Task: estimate the HSE result for monoclinic Pt3HfO8 (P2/m).
Answer: computed least direct gap 2.83 eV

Q: What does HSE give for rhombohedral Sm3O4F (R-3m) (remark: 4f levels left out)?
A: The computed least direct gap is 5.93 eV.

Q: What does HSEsol give for orthorhombic Y3AlPo6 (Cmc21)?
A: The computed least direct gap is 1.29 eV, the density is 7.56 g/cm³ and the energy above competing phases is 57 meV/atom.

Task: estimate the r²SCAN result for rhombohedral Li2SrMgF6 (R3).
Answer: computed least direct gap 8.27 eV

Task: estimate the HSEsol result for orthorhombic BiTiTaO6 (Pna21).
Answer: computed least direct gap 3.81 eV, computed band gap with spin-orbit coupling 3.70 eV, density 8.21 g/cm³ and energy above competing phases 15 meV/atom

Q: What does r2SCANh give for KHI2 (C2/m)?
A: The computed least direct gap is 4.55 eV, the computed band gap with spin-orbit coupling is 4.23 eV, the density is 2.98 g/cm³ and the energy above competing phases is 42 meV/atom.

Task: estimate the HSE result for monoclinic La2Be2SiO7 (C2/c).
Answer: computed least direct gap 6.03 eV, computed band gap with spin-orbit coupling 5.93 eV, density 5.28 g/cm³ and energy above competing phases 32 meV/atom

Task: estimate the r2SCANh result for orthorhombic CsRbLuGaO4 (Pca21).
Answer: computed least direct gap 4.78 eV, density 5.70 g/cm³ and energy above competing phases 45 meV/atom

Task: estimate the HSE result for half-Heusler TiNiPb.
Answer: computed least direct gap 1.48 eV

Q: What does HSE give for monoclinic Ca2ScIn2GaO8 (C2/m)?
A: The computed least direct gap is 3.94 eV, the density is 4.91 g/cm³ and the energy above competing phases is 57 meV/atom.

Task: estimate the HSE result for tetragonal BeGeAs2 (I-42d).
Answer: computed least direct gap 1.69 eV and density 4.88 g/cm³

Task: estimate the HSE06+D3 result for rhombohedral thorium ditelluride (R-3m).
Answer: computed least direct gap 1.97 eV and density 7.21 g/cm³

Q: What does HSE give for rhombohedral AgCuSc2Te4 (R3m)?
A: The computed least direct gap is 1.58 eV, the density is 5.77 g/cm³ and the energy above competing phases is 17 meV/atom.

Q: What does HSE give for monoclinic Cs2ZnSnTe4 (Cc)?
A: The computed least direct gap is 1.32 eV and the computed band gap with spin-orbit coupling is 1.17 eV.

Q: What does HSE give for CdP2 (P43212)?
A: The computed least direct gap is 0.50 eV.

Q: What does HSE give for Nd2(XeF2)5(AsF6)6 (C2/m) (remark: 4f levels left out)?
A: The computed least direct gap is 4.83 eV and the computed band gap with spin-orbit coupling is 4.69 eV.

Task: estimate the HSE result for trigonal KPd2Se3 (P-3m1).
Answer: computed least direct gap 1.29 eV

Q: What does HSE give for scheelite-type PbWO4 (I41/a)?
A: The computed least direct gap is 4.55 eV.
Experiment gives it a band gap of 3.9 eV (scheelite).

Q: What does HSE give for trigonal In2Sb2B3N3Te6 (P3)?
A: The computed least direct gap is 1.15 eV.

Task: estimate the r2SCAN+rVV10 result for orthorhombic TlCuSe4 (P212121).
Answer: computed least direct gap 1.07 eV

Task: estimate the HSE result for orthorhombic Al4As2S3 (Imm2).
Answer: computed least direct gap 2.47 eV

Q: What does r2SCAN+rVV10 give for orthorhombic RbCuHfS3 (Cmcm)?
A: The computed least direct gap is 0.96 eV.
In experiments on it, the band gap is 1.7 eV (powder, diffuse reflectance).

Task: estimate the HSE result for orthorhombic TlCuTiS3 (Cmcm).
Answer: computed least direct gap 0.57 eV

Q: What does r2SCAN+U+rVV10 give for monoclinic LiCuO2 (P21/c)?
A: The computed least direct gap is 1.31 eV.